DFT (PBE) predicts that Zn2MgO3 (No. 156) ((10-10)-plane biaxial strain: -1.5%) has a mean atomic volume of 12.1 Å³ per atom.
GFN1-xTB (tight binding) predicts that SnSi2Ge3 (No. 156) has a mean atomic volume of 24.6 Å³ per atom.
rev-vdW-DF2 predicts that Sn2Si4C3Ge3 (P3m1) has a mean atomic volume of 16.7 Å³ per atom.
MACE-MPA-0 (machine-learned potential) predicts that ordered PbTe0.5S0.5 (No. 166) (-1% uniaxial strain parallel to [11-20]) has a mean atomic volume of 31.2 Å³ per atom.
r2SCAN meta-GGA gives hafnium diselenide (No. 14) a mean atomic volume of 23.3 Å³ per atom.
PET-OMat-S (machine-learned potential) predicts that MnPtAlSn (F-43m) has a mean atomic volume of 17.5 Å³ per atom.
MACE-MPA-0 (machine-learned potential) predicts that BaCo2As2 (I4/mmm) (at 20 GPa) has a mean atomic volume of 16.7 Å³ per atom.
DFT (PBEsol) predicts that CdHgSTe (No. 160) has a mean atomic volume of 29.6 Å³ per atom.
DFT (PBEsol) predicts that NaGe5 (No. 113) has a mean atomic volume of 20.4 Å³ per atom.
PBE+U gives CoMn2B2O6 (No. 58) a mean atomic volume of 10.5 Å³ per atom.
MACE-MPA-0+D3(BJ) (machine-learned potential) predicts that Sc2YN3 (No. 164) ((0001)-plane biaxial strain: -1.6%) has a mean atomic volume of 12.0 Å³ per atom.
MACE-MPA-0 (machine-learned potential) gives TaZrHfO6 (No. 164) (P-3m1 ordering, 33% unlike pairs) a mean atomic volume of 10.9 Å³ per atom.
PET-OMat-S (machine-learned potential) gives Sc2MnFeO6 (R3) a mean atomic volume of 11.3 Å³ per atom.
PET-OMAD-S (machine-learned potential) predicts that TiSi2NbC4 (P3m1) (-1.6% biaxial strain in the (0001) plane) has a mean atomic volume of 11.7 Å³ per atom.
DFT (PBEsol) predicts that RuAl2 (I4/mmm) (-0.5% biaxial strain in the (001) plane) has a mean atomic volume of 13.7 Å³ per atom.
PET-OMAD-S (machine-learned potential) gives magnesium tin nitride (No. 160) (at 7.5 GPa) a mean atomic volume of 13.3 Å³ per atom.
In experiments on unstrained In2Ge2O7 (C2/m), the volume is 12.73 Å³/atom (300 K, diffraction). PBE+D3(BJ) gives thortveitite-type In2Ge2O7 (C2/m) (-0.5% uniaxial strain along [001]) a mean atomic volume of 13.4 Å³ per atom.
revPBE+D3(BJ) predicts that In3GaP4 (Amm2) (C2 order) has a mean atomic volume of 24.0 Å³ per atom.
DFT (PBEsol) gives ordered Cd0.8Hg0.2Te (No. 156) a mean atomic volume of 34.3 Å³ per atom.
DFT (PBEsol) gives ordered Sn0.5Ge1.5Pb (No. 119) (+1.5% uniaxial strain parallel to [100]) a mean atomic volume of 30.7 Å³ per atom.
r2SCAN+D3(BJ) gives ordered WS1.5Te0.5 (No. 31) a mean atomic volume of 19.9 Å³ per atom.
DFT (PBEsol) predicts that Pb2LaNaO6 (No. 38) has a mean atomic volume of 15.1 Å³ per atom.
DFT (PBEsol) predicts that ordered Cd0.5Zn0.5Te (No. 156) has a mean atomic volume of 31.0 Å³ per atom.
PBE+U gives AgGeVO5 (No. 15) a mean atomic volume of 12.3 Å³ per atom.